DFT results

compound & symmetry & system & method & remark & result & experiment \\
\hline
ordered Sc$_{0.5}$In$_{0.5}$N & R$\bar{3}$m, no. 166 & pressure: 3 GPa & DFT-PBEsol & - & cell volume per atom 11.6 Å3/atom & - \\
Tl$_2$CuSbS$_4$ & I$\bar{4}$2m, no. 121 & - & WC & without LO-TO splitting & highest-frequency Γ mode without LO–TO splitting 304 cm⁻¹ & - \\
CdHg4S2Se3 & R3m & - & r2SCAN+rVV10 & - & cell volume per atom 27.5 Å3/atom & - \\
MgAl$_2$Se$_4$ & I$\bar{4}$2m, no. 121 & - & rev-vdW-DF2 & - & incompressibility 40 GPa & - \\
RbLiMgTe2 & I-4m2 & - & hybrid DFT (HSE06) & - & calculated direct gap E$_g$,dir 3.220 eV & - \\
KCaI2Br & P1 & +2% biaxial strain in the (001) plane & hybrid DFT (HSE06) & - & calculated direct gap E$_g$,dir 4.974 eV & - \\
NbAl & P21/m & on the lattice of VAl & DFT (r2SCAN) & - & average nearest-neighbor distance 2.612 angstrom; mean distance between the niobium site and the 12 closest atoms 2.730 angstrom & - \\
Ba$_2$Zn$_4$AlGaSn$_2$ & Amm2, no. 38 & - & hybrid DFT (HSE06) & - & polycrystalline transverse sound velocity 2.303 km s⁻¹; elastic Debye temperature θ$_D$ 262.2 K & - \\
InGeSb & P6$_3$mc, no. 186 & - & hybrid DFT (HSE06) & without LO-TO splitting & highest-frequency Γ mode without LO–TO splitting 181 cm⁻¹ & - \\
dititanium nitride & P$\bar{3}$m1, no. 164 & - & MACE-MPA-0 (machine-learned potential) & without LO-TO splitting & highest-frequency Γ mode without LO–TO splitting 496 cm⁻¹ & - \\
MgZnCdSeTe$_2$ & C2, no. 5 & - & DFT (LDA) & - & m$_h$* (harmonic average over directions) 0.232 m₀ & - \\
CdZn4Se5 & R3m & - & hybrid DFT (HSE06) & - & calculated band gap E$_g$ 1.89 eV & Cd0.2Zn0.8Se (alloy, zincblende, F-43m): band gap = 2.37 eV (film, 300 K, spectroscopic ellipsometry) \\
bismuth niobate & C2/c, no. 15 & (001)-plane biaxial strain: -2% & LC-ωPBE & - & calculated direct gap E$_g$,dir 8.893 eV; strain energy per atom 7.696 meV/atom; average in-plane stress (tensile positive) -4.979 GPa & BiNbO4 (P-1): optical gap = 3.36 eV (at an unstated temperature, by diffuse reflectance, on a polycrystal) \\
MoVS$_2$Se$_2$ & P3m1, no. 156 & pressure: 2 GPa & HSE06+D3(BJ) & - & cell volume per atom 17.0 Å3/atom & - \\
MgCoMn$_3$O$_8$ & P6$_3$mc, no. 186 & - & BEEF-vdW & not the ground state & magnetic moment per atom 0.92 Bohr magnetons per atom & - \\
Ti$_2$TaAl$_3$ & Pmmm, no. 47 & - & HSE12s & without LO-TO splitting & highest-frequency Γ mode without LO–TO splitting 324 cm⁻¹ & - \\
CuAl2-type Ta2Ni & I4/mcm & - & DFT (r2SCAN) & without LO-TO splitting & highest-frequency Γ mode without LO–TO splitting 346 cm⁻¹ & - \\
CrB-type YGe & Cmcm & +1.6% biaxial strain in the (001) plane & DFT (r2SCAN) & without LO-TO splitting & highest-frequency Γ mode without LO–TO splitting 202 cm⁻¹ & - \\
LaPdGaSn & R3m, no. 160 & constrained to the LaPdGaAl lattice & DFT (r2SCAN) & - & average nearest-neighbor distance 2.708 angstrom; mean distance between the tin site and the 6 closest atoms 2.800 angstrom & - \\
BaRh$_2$P$_2$ & I4/mmm, no. 139 & - & DFT-PBEsol & - & cell volume per atom 19.2 Å3/atom & - \\
Ba$_4$SiGeS$_4$Se$_4$ & Pm, no. 6 & +1.5% axial strain along [010] at fixed cross-section & PBEsol+D3 & - & calculated direct gap E$_g$,dir 2.072 eV & - \\
YGaAl2N4 (yttrium gallium aluminum nitride) & P-42m & at the lattice parameters of InGaAl2N4 & AM05 & - & m$_h$* (harmonic average over directions) 1.905 m₀ & - \\
ZrSSe & P3m1, no. 156 & - & rev-vdW-DF2 & - & E$_f$ -1.56 eV per atom & - \\
HfMn$_2$S$_6$ & P$\bar{3}$m1, no. 164 & - & r2SCAN+rVV10 & - & cell volume per atom 19.6 Å3/atom & - \\